DFT results

## powellite (CaMoO4)
PBEsol results
a-axis lattice constant: 5.210 Å
c-axis length: 11.31 Å
ρ: 4.329 g/cm^3
average nearest-neighbor distance: 1.887 Å
shortest O nearest-neighbour distance: 1.780 Å
maximum first-shell O–neighbour separation r_max: 1.780 Å
measured: a = 5.226, c = 11.43 Å (scheelite, 298 K, X-ray diffraction), density = 4.23 g/cm³ (powellite, specific gravity of mineral)

## MnFe2 [No. 69], ε_biax = +0.8% in the (001) plane
PBEsol results
a-axis lattice constant: 2.782 Å
lattice parameter b: 3.945 Å
c-axis length: 11.83 Å
ρ: 8.523 g/cm^3
average nearest-neighbor distance: 2.408 Å
shortest Mn nearest-neighbour distance: 2.408 Å

## Zr4Pt2NiPd [Pm], -0.8% biaxial strain in the (001) plane
r2SCAN results
a-axis lattice constant: 5.350 Å
lattice parameter b: 4.270 Å
c-axis length: 6.458 Å
ρ: 10.36 g/cm^3
average nearest-neighbor distance: 2.727 Å
shortest Pt nearest-neighbour distance: 2.732 Å

## Mg7S2Se2Te3 [No. 160], ε_biax = -0.75% in the (11-20) plane
HSE06 results
a-axis lattice constant: 4.273 Å
c-axis length: 73.54 Å
ρ: 3.297 g/cm^3
average nearest-neighbor distance: 2.567 Å
shortest Se nearest-neighbour distance: 2.562 Å
maximum first-shell Se–neighbour separation r_max: 2.602 Å

## Ga2Al2BAs5 [No. 160]
r2SCAN results
a-axis lattice constant: 3.901 Å
c-axis length: 47.95 Å
ρ: 4.563 g/cm^3
average nearest-neighbor distance: 2.337 Å

## Sc3Ga2Al2N7 [No. 160]
HSE06 results
a-axis lattice constant: 3.039 Å
c-axis length: 51.74 Å
ρ: 5.131 g/cm^3
average nearest-neighbor distance: 2.127 Å

## Hf2PtGe [P21/m], +1.5% biaxial strain in the (001) plane
r2SCAN results
a-axis lattice constant: 5.488 Å
lattice parameter b: 3.901 Å
c-axis length: 7.601 Å
ρ: 13.57 g/cm^3
average nearest-neighbor distance: 2.692 Å
shortest Ge nearest-neighbour distance: 2.636 Å

## Rb3CoH6 [No. 225], ε_biax = +1.2% in the (111) plane
HSE06 results
a-axis lattice constant: 8.586 Å
ρ: 3.373 g/cm^3
average nearest-neighbor distance: 1.977 Å
shortest H nearest-neighbour distance: 1.569 Å
maximum first-shell H–neighbour separation r_max: 1.569 Å
εzz (z normal to the (111) plane): -0.842 %

## PtNi7 [No. 187], ε_[11-20] = +0.5%, uniaxial
PBEsol results
a-axis lattice constant: 5.003 Å
c-axis length: 4.090 Å
ρ: 11.31 g/cm^3
average nearest-neighbor distance: 2.475 Å
shortest Pt nearest-neighbour distance: 2.501 Å
maximum first-shell Pt–neighbour separation r_max: 2.527 Å

## Lu2SSe2 [No. 71], ε_[001] = -1%, uniaxial
r2SCAN results
a-axis lattice constant: 3.897 Å
lattice parameter b: 5.574 Å
c-axis length: 11.89 Å
ρ: 6.941 g/cm^3
average nearest-neighbor distance: 2.732 Å
shortest Lu nearest-neighbour distance: 2.700 Å

## Rb2TiWN4 [No. 82], ε_biax = -1% in the (001) plane
HSE06 results
a-axis lattice constant: 5.864 Å
c-axis length: 8.590 Å
ρ: 5.157 g/cm^3
average nearest-neighbor distance: 2.162 Å
shortest W nearest-neighbour distance: 1.850 Å
maximum first-shell W–neighbour separation r_max: 1.850 Å

## SbSeI [No. 62], ε_biax = +0.75% in the (001) plane
r2SCAN+D3(BJ) results
a-axis lattice constant: 8.902 Å
lattice parameter b: 4.170 Å
c-axis length: 10.46 Å
ρ: 5.606 g/cm^3
average nearest-neighbor distance: 2.790 Å
shortest Se nearest-neighbour distance: 2.617 Å
measured: SbSeI (Pnma): a = 8.708, b = 4.131, c = 10.422 Å (on the paper's own axes); unstrained SbSeI (Pnma): density = 5.8 g/cm³ (single crystal)

## TaNb6WC4 [No. 156], ε_biax = +0.5% in the (0001) plane
r2SCAN results
a-axis lattice constant: 3.137 Å
c-axis length: 19.64 Å
ρ: 9.623 g/cm^3
average nearest-neighbor distance: 2.186 Å
shortest W nearest-neighbour distance: 2.139 Å
maximum first-shell W–neighbour separation r_max: 2.139 Å

## LaYFe2CSi2 [No. 8], ε_[010] = -2.4%, uniaxial
r2SCAN results
a-axis lattice constant: 10.80 Å
lattice parameter b: 3.877 Å
c-axis length: 6.965 Å
ρ: 5.876 g/cm^3
average nearest-neighbor distance: 2.157 Å
shortest C nearest-neighbour distance: 1.781 Å

## TiVO4 [Pmc21], +0.75% biaxial strain in the (001) plane
PBEsol results
a-axis lattice constant: 3.809 Å
lattice parameter b: 8.779 Å
c-axis length: 5.805 Å
ρ: 2.785 g/cm^3
average nearest-neighbor distance: 1.822 Å
shortest V nearest-neighbour distance: 1.749 Å

## MgZnGa2Al2O8 [Imm2], -1.5% biaxial strain in the (001) plane
HSE06 results
a-axis lattice constant: 5.681 Å
lattice parameter b: 5.759 Å
c-axis length: 8.375 Å
ρ: 4.983 g/cm^3
average nearest-neighbor distance: 1.928 Å
shortest Mg nearest-neighbour distance: 1.943 Å

## Ca2Co2CuO5 [No. 38], ε_biax = +2% in the (001) plane
r2SCAN results
a-axis lattice constant: 3.268 Å
lattice parameter b: 3.900 Å

## MgGa2SSe3 [P1], +1% uniaxial strain along [001]
HSE06 results
a-axis lattice constant: 5.665 Å
lattice parameter b: 5.733 Å
c-axis length: 6.731 Å
ρ: 4.108 g/cm^3
average nearest-neighbor distance: 2.373 Å
maximum first-shell Ga–neighbour separation r_max: 2.423 Å

## RbPbRhF6 [No. 216]
HSE06 results
a-axis lattice constant: 8.189 Å
ρ: 6.164 g/cm^3
average nearest-neighbor distance: 2.170 Å
shortest Rh nearest-neighbour distance: 1.962 Å
maximum first-shell Rh–neighbour separation r_max: 1.962 Å

## W2ReS4Se2 [No. 8], at 4 gigapascals
r2SCAN+D3(BJ) results
a-axis lattice constant: 12.24 Å
lattice parameter b: 3.172 Å
c-axis length: 9.486 Å
ρ: 8.858 g/cm^3
average nearest-neighbor distance: 2.412 Å
shortest S nearest-neighbour distance: 2.372 Å

## ZrMoS2Te2 [No. 156]
r2SCAN+D3(BJ) results
a-axis lattice constant: 3.542 Å
c-axis length: 13.13 Å
ρ: 5.898 g/cm^3
average nearest-neighbor distance: 2.601 Å

## TiSi2O6 [C2], +1.2% uniaxial strain along [010]
r2SCAN results
a-axis lattice constant: 9.310 Å
lattice parameter b: 4.969 Å
c-axis length: 5.641 Å
ρ: 2.546 g/cm^3
average nearest-neighbor distance: 1.641 Å
shortest O nearest-neighbour distance: 1.618 Å

## ordered In0.625Al0.125Ga0.25P0.125As0.875 [No. 6], ε_biax = -3% in the (100) plane
HSE06 results
a-axis lattice constant: 8.531 Å
lattice parameter b: 4.056 Å
c-axis length: 11.51 Å
ρ: 5.406 g/cm^3
average nearest-neighbor distance: 2.503 Å
shortest Ga nearest-neighbour distance: 2.428 Å

## Ti3Co2RuSi3 [No. 38]
r2SCAN results
a-axis lattice constant: 3.672 Å
lattice parameter b: 10.45 Å
c-axis length: 6.208 Å
ρ: 6.229 g/cm^3
average nearest-neighbor distance: 2.408 Å

## Y4FeRuCo2 [Pm]
PBEsol results
a-axis lattice constant: 5.430 Å
lattice parameter b: 3.887 Å
c-axis length: 7.976 Å
ρ: 6.490 g/cm^3
average nearest-neighbor distance: 2.545 Å
β angle of the conventional unit cell: 106.6 deg

## ordered Sn0.5Ge0.5Se0.5Te0.5 [No. 160]
r2SCAN+rVV10 results
a-axis lattice constant: 4.190 Å
c-axis length: 42.98 Å
ρ: 6.068 g/cm^3
average nearest-neighbor distance: 2.844 Å

## C14H8N2Se3 [No. 29], at 2 gigapascals
HSE06+D3 results
a-axis lattice constant: 15.18 Å
lattice parameter b: 12.43 Å
c-axis length: 6.308 Å
ρ: 2.462 g/cm^3
average nearest-neighbor distance: 1.242 Å
shortest N nearest-neighbour distance: 1.324 Å
measured: C14H8N2Se3 (Pca21): a = 16.166, b = 12.751, c = 6.638 Å (296 K, diffraction, on the paper's own axes)

## Hf2SnV2Se10 [No. 164]
r2SCAN+rVV10 results
a-axis lattice constant: 3.671 Å
c-axis length: 30.30 Å
ρ: 6.421 g/cm^3
average nearest-neighbor distance: 2.614 Å

## Mo2VPtSe8 [No. 10], at 2 gigapascals
r2SCAN+rVV10 results
a-axis lattice constant: 6.072 Å
lattice parameter b: 3.429 Å
c-axis length: 11.64 Å
ρ: 7.328 g/cm^3
average nearest-neighbor distance: 2.508 Å
mean distance between the vanadium site and the 6 closest atoms: 2.502 Å

## ordered Ga2.5Al0.5BN4 [No. 156]
HSE06 results
a-axis lattice constant: 3.037 Å
c-axis length: 19.80 Å
ρ: 5.347 g/cm^3
average nearest-neighbor distance: 1.786 Å
shortest B nearest-neighbour distance: 1.500 Å
maximum first-shell B–neighbour separation r_max: 1.509 Å

## Li2GaMnSe4 [No. 10], ferromagnetic order
PBEsol results
a-axis lattice constant: 6.395 Å
lattice parameter b: 3.670 Å
c-axis length: 6.634 Å
ρ: 5.109 g/cm^3
average nearest-neighbor distance: 2.584 Å
β angle of the conventional unit cell: 108.5 deg

## ordered SrPd2As1.5Sb0.5 [No. 115]
r2SCAN results
a-axis lattice constant: 4.476 Å
c-axis length: 10.40 Å
ρ: 7.551 g/cm^3
average nearest-neighbor distance: 2.713 Å